Simulation summary

With PBE, we obtain for In2YAlN4 in P3m1 (+2.25% biaxial strain in the (0001) plane) an ε_zz (z normal to the (0001) plane) of -1.979 %.
With r2SCAN, we obtain for Mg2NiCd2Zn intermetallic in F222, No. 22 (+2% strain applied along the [100] axis) a maximum first-shell Cd–neighbour separation r_max of 3.552 Å and an average transverse strain of -0.608 %.
Calculations on La2NiSiO6 in P4/mmm, No. 123 (at p = 6 GPa) with PBEsol (remark: not the ground state) yield a length of lattice vector a of 3.705 Å, a c-axis length of 7.624 Å, a mass density of 7.308 g/cm³, a mean nearest-neighbor separation of 1.954 Å, a shortest bond length from Ni to its first coordination sphere of 1.853 Å and a maximum first-shell Ni–neighbour separation r_max of 1.853 Å.
With r2SCAN, we obtain for NbVO4 (niobium vanadium oxide) in Cmmm, No. 65 (+1.5% strain applied along the [001] axis) a DOS near E_F (about ±0.2 eV) of 0.273 states/eV per atom, a spin polarization near E_F of 92.54 %, a maximum local spin moment of 1.787 Bohr magnetons, an energy relative to the unstrained structure of 0.470 meV atom⁻¹ and a σ_uniaxial (tensile > 0) of -1.846 GPa.
With GFN1-xTB (tight binding), we obtain for CuAu-ordered GaP0.5As0.5 a K_0 of 63 GPa.
With MACE-MPA-0 (machine-learned potential), we obtain for Ca2BiNbO6 (calcium bismuth niobium oxide) in P4/mmm, No. 123 (remark: without LO-TO splitting) a highest Γ-point phonon frequency of 687 1/cm.
With PET-OMat-S (machine-learned potential), we obtain for Pt3Cd3Sn2 intermetallic in Pm, No. 6 an atomic volume of 20 Å³/atom.
With PBE, we obtain for 4H-SiC ((0001) plane strained biaxially by +4.5%, remaining dimensions unchanged) a mean nearest-neighbor separation of 1.918 Å, a shortest bond length from C to its first coordination sphere of 1.914 Å and a maximum first-shell C–neighbour separation r_max of 1.967 Å.
Calculations on ordered Mg0.5Cd0.5Te in P3m1, No. 156 with PBEsol yield a lowest zone-centre optic mode frequency (negative when imaginary) of 30.91 1/cm.
Calculations on Ni5AuSn2 intermetallic in Amm2, No. 38 (-4.5% strain applied along the [010] axis) with PBEsol+SOC yield a calculated E_g of 0.0 eV.
With PBEsol, we obtain for TaW intermetallic in Cmmm, No. 65 (remark: without LO-TO splitting) a highest Γ-point phonon frequency of 200 1/cm.
With PBE, we obtain for MnFe2Ge (manganese iron germanide) in R-3m, No. 166 (remark: doubtful) an atomic volume of 12 Å³/atom.
Calculations on ordered Ge0.9Si0.1 in R3m, No. 160 with PET-OMAD-S (machine-learned potential) yield an atomic volume of 22 Å³/atom.
With LDA, we obtain for zinc-blende GaSb in F-43m (+2.4% biaxial strain in the (110) plane) a mass density of 5.527 g/cm³, a mean nearest-neighbor separation of 2.641 Å, a shortest bond length from Sb to its first coordination sphere of 2.641 Å, a maximum first-shell Sb–neighbour separation r_max of 2.668 Å and an ε_zz (z normal to the (110) plane) of -1.214 %. Experimentally, unstrained GaSb (F-43m) has a density of 5.6 g/cm³ (solid at its melting point).
Calculations on Sr5Si3 in I4/mcm with PBE yield an atomic volume of 32 Å³/atom. In experiments on it, the volume is 32.17 Å³/atom (298 K, diffraction).
Calculations on a sheet of MoS2 (molybdenum sulfide) with r2SCAN yield an ionisation energy of 6.1 eV.
With PBE+D2, we obtain for wurtzite AlN in P63mc a CBM effective mass of 0.30 m0.
Calculations on ordered PbHf0.5Ti0.5O3 in Pmm2, No. 25 ((100) plane strained biaxially by +1%, remaining dimensions unchanged) with PBEsol yield an energy relative to the unstrained structure of 2.006 meV atom⁻¹ and an average of the two in-plane principal stresses (tension taken as positive) of 2.752 GPa.
With PBE, we obtain for Ge8SiC in Imm2 an atomic volume of 21 Å³/atom.
Calculations on Cd2ZnTe3 (cadmium zinc telluride) in P3m1, No. 156 (P3m1 site ordering, fraction of unlike pairs = 33%) with PBE yield a length of lattice vector a of 4.564 Å, a c-axis length of 22.62 Å, a mass density of 5.479 g/cm³ and a mean nearest-neighbor separation of 2.772 Å.
Calculations on a sheet of PbGeCTe (-2% equibiaxial in-plane strain) with PBE yield a calculated E_g of 0.0 eV.
Calculations on VNbC2 (vanadium niobium carbide) in P-6m2, No. 187 with LDA yield a DOS near E_F (about ±0.2 eV) of 0.539 states/eV per atom and an average electron speed at the Fermi level of 3.926 10⁵ m/s.
Calculations on beta-Si3N4 in P6_3/m, No. 176 (relaxed from P63) with HSE06@PBE yield a calculated smallest direct gap of 5.993 eV. In the lab, Si3N4 (cubic spinel, Fd-3m) shows a band gap of 4.8 eV (powder, soft X-ray absorption and emission spectroscopy).
With HSE06, we obtain for In3AlN4 in Pm (on the lattice of In3GaN4) a calculated E_g of 1.2 eV.
With LDA, we obtain for ordered Ga0.5Al0.5N in R-3m, No. 166 a calculated E_g of 2.2 eV.
Calculations on Y2C3 (yttrium carbide) in I-43d, No. 220 (+1.5% (001) biaxial strain) with r2SCAN yield a DOS near E_F (about ±0.4 eV) of 0.334 states/eV per atom, an energy relative to the unstrained structure of 5.277 meV atom⁻¹ and an average of the two in-plane principal stresses (tension taken as positive) of 3.991 GPa.
Calculations on ordered Zr0.5Ti0.5N in P-6m2, No. 187 with PBEsol yield a mass density of 6.574 g/cm³, a mean nearest-neighbor separation of 2.175 Å, a length of lattice vector a of 3.046 Å, a c-axis length of 5.252 Å and an average distance from the Zr site to its 6 nearest neighbors of 2.237 Å.
Calculations on a sheet of PbO (lead oxide) with r2SCAN yield a mean nearest-neighbor separation of 2.219 Å, a height difference Δz between the highest and lowest atoms of 2.762 Å and a length of lattice vector a of 3.517 Å.
Calculations on beta-TiCl3 in P63/mcm with PBE+D3(BJ) yield a total magnetic moment per atom of 0.0 Bohr magnetons per atom.
With PBE, we obtain for Au2PdSn intermetallic in P-6m2, No. 187 a DOS near E_F (about ±0.2 eV) of 0.457 states/eV per atom.
With GLLB-SC, we obtain for orthorhombic tridymite (SiO2) in C222_1, No. 20 (-1.5% strain applied along the [010] axis) a CBM effective mass of 0.60 m0. As measured, SiO2 (amorphous) has an electron mass of 0.5 m_e (film, tunnelling effective mass, thermally grown thin oxide, Fowler-Nordheim tunnelling).
Calculations on ordered Ba0.5Sr0.5Mo0.5W0.5O4 in I-4, No. 82 with BLYP (remark: doubtful) yield a hole effective mass m_h* harmonically averaged over directions of 3.323 m0.